W2IrPtNi2 (No. 99) | vdW-DF-cx (remark: doubtful) | electronic DOS in a window of about ±0.2 eV centered on the Fermi energy: 0.933 states/eV per atom
AuS (No. 194) | TPSS | electronic DOS in a window of about ±0.2 eV centered on the Fermi energy: 0.677 states/eV per atom | average vF: 4.829 10⁵ m/s
Mg2AlSi2 (No. 71), under uniaxial strain of +1.6% in the [010] direction, other dimensions fixed | optB88-vdW | electronic DOS in a window of about ±0.2 eV centered on the Fermi energy: 0.367 states/eV per atom
CoPt2PdGe4 (No. 6) | r2SCAN-L | electronic DOS in a window of about ±0.2 eV centered on the Fermi energy: 0.326 states/eV per atom
Hf3VC3N (Cm), on the lattice of Ti3VC3N | SOGGA | electronic DOS in a window of about ±0.2 eV centered on the Fermi energy: 0.214 states/eV per atom
VCuO2 (No. 194) | r2SCAN+SOC | electronic DOS in a window of about ±0.2 eV centered on the Fermi energy: 0.413 states/eV per atom | maximum site-projected spin moment: 1.643 Bohr magnetons | maximum on-site orbital magnetic moment (absolute value): 0.022 Bohr magnetons
In4NAs3 (No. 156), under uniaxial strain of +3% in the [0001] direction, other dimensions fixed | r2SCAN meta-GGA | electronic DOS in a window of about ±0.2 eV centered on the Fermi energy: 0.095 states/eV per atom | elastic strain energy: 8.897 meV per atom | applied uniaxial stress (σ > 0 for tension): 3.677 GPa
VW2 (I4/mmm) | r2SCAN meta-GGA | electronic DOS in a window of about ±0.2 eV centered on the Fermi energy: 0.448 states/eV per atom | average vF: 6.801 10⁵ m/s
Pd6NiAg (No. 123), uniaxial [001] strain of +0.5% | vdW-DF2 | electronic DOS in a window of about ±0.2 eV centered on the Fermi energy: 1.450 states/eV per atom | DOS spin polarization near EF: -38.64 % | maximum site-projected spin moment: 0.734 Bohr magnetons
MgMoF6 (No. 148) | DFT (PBEsol) | electronic DOS in a window of about ±0.2 eV centered on the Fermi energy: 0.873 states/eV per atom | DOS spin polarization near EF: 100 % | maximum site-projected spin moment: 1.241 Bohr magnetons
KErO2 (No. 166) | DFT (PBEsol) (remark: doubtful: the run may have ended in a false, metastable or unconverged electronic or spin state) | electronic DOS in a window of about ±0.2 eV centered on the Fermi energy: 1.424 states/eV per atom | average vF: 0.483 10⁵ m/s | DOS spin polarization near EF: -100 %
Mg2Y6N (No. 225), -2.4% biaxial strain parallel to (001) | r2SCAN meta-GGA | electronic DOS in a window of about ±0.2 eV centered on the Fermi energy: 0.850 states/eV per atom | elastic strain energy: 10.02 meV per atom | average of the two in-plane principal stresses (tension taken as positive): -2.547 GPa
Zr4B2SbS (No. 187) | WC | electronic DOS in a window of about ±0.2 eV centered on the Fermi energy: 0.387 states/eV per atom
ZnRuPd6 (No. 123) | r2SCAN meta-GGA (remark: doubtful: the run may have ended in a false, metastable or unconverged electronic or spin state) | electronic DOS in a window of about ±0.2 eV centered on the Fermi energy: 1.176 states/eV per atom | maximum site-projected spin moment: 0.000 Bohr magnetons
Cu5SnSi (No. 123), uniaxial [110] strain of -1% | r2SCAN meta-GGA | electronic DOS in a window of about ±0.2 eV centered on the Fermi energy: 0.278 states/eV per atom | elastic strain energy: 0.399 meV per atom | applied uniaxial stress (σ > 0 for tension): -0.918 GPa
NbFeIrNi (No. 47), -1.5% biaxial strain parallel to (001) | SCAN+rVV10 | electronic DOS in a window of about ±0.2 eV centered on the Fermi energy: 0.408 states/eV per atom | average vF: 4.566 10⁵ m/s | DOS spin polarization near EF: -56.82 % | maximum site-projected spin moment: 2.194 Bohr magnetons
InAl2C (No. 194), at p = 6 GPa | HSE06 hybrid DFT | electronic DOS in a window of about ±0.2 eV centered on the Fermi energy: 0.114 states/eV per atom
Fe5CoRh2 (No. 139) | rMS-RPBEl | electronic DOS in a window of about ±0.2 eV centered on the Fermi energy: 0.459 states/eV per atom | DOS spin polarization near EF: -49.21 % | maximum site-projected spin moment: 3.036 Bohr magnetons
VZnBi (No. 139) | vdW-DF-cx (remark: doubtful: the average over energy may be far from the value at the Fermi level itself, and can even change the other way) | electronic DOS in a window of about ±0.2 eV centered on the Fermi energy: 0.695 states/eV per atom
UPt2Sn (No. 194), +1.6% biaxial strain parallel to (0001) | HSE06 hybrid DFT | electronic DOS in a window of about ±0.2 eV centered on the Fermi energy: 0.532 states/eV per atom | DOS spin polarization near EF: -1.32 % | maximum site-projected spin moment: 1.943 Bohr magnetons
half-Heusler MnPtSn (F-43m) | r2SCAN+SOC | electronic DOS in a window of about ±0.2 eV centered on the Fermi energy: 0.524 states/eV per atom | maximum site-projected spin moment: 4.008 Bohr magnetons | maximum on-site orbital magnetic moment (absolute value): 0.012 Bohr magnetons; vs experiment: ordered moment = 3.52 μB (cubic half-Heusler, for Mn, 2 K, powder neutron diffraction)
ZrAgZn (No. 189) | WC | electronic DOS in a window of about ±0.2 eV centered on the Fermi energy: 0.825 states/eV per atom
Ta2PtNiCu2Al2 (No. 115) | HSE06 hybrid DFT | electronic DOS in a window of about ±0.2 eV centered on the Fermi energy: 0.267 states/eV per atom | G_Hill: 57.18 GPa | Young's modulus (Voigt–Reuss–Hill average): 156.3 GPa | second-order elastic constant C11: 283.2 GPa | second-order elastic constant C12: 120.6 GPa | second-order elastic constant C13: 176.7 GPa
Ta7Nb (No. 47) | TPSS | electronic DOS in a window of about ±0.2 eV centered on the Fermi energy: 1.365 states/eV per atom